* vanadium pentoxide (#2), -2% uniaxial strain along [100]: rVV10 (remark: without LO-TO splitting) ω$_{max}$(Γ) 963 cm^-1 [experiment: unstrained V2O5 (Pmmn): highest zone-centre phonon 992 cm⁻¹ (Raman spectroscopy)]
* zincite (zinc oxide), +1.2% biaxial strain in the (10-10) plane: HSE06 (remark: without LO-TO splitting) ω$_{max}$(Γ) 542 cm^-1 [experiment: ZnO (P63mc): highest zone-centre phonon 552 cm⁻¹ (the silent B1 mode, at 10 K, by inelastic neutron scattering, on a single crystal)]
* BiIn$_{2}$SbSe$_{4}$ (#10), +1.6% biaxial strain in the (001) plane: PBEsol (remark: without LO-TO splitting) ω$_{max}$(Γ) 134 cm^-1
* In-Cu compound InCu (#194), at 5 GPa: PBEsol (remark: without LO-TO splitting) ω$_{max}$(Γ) 277 cm^-1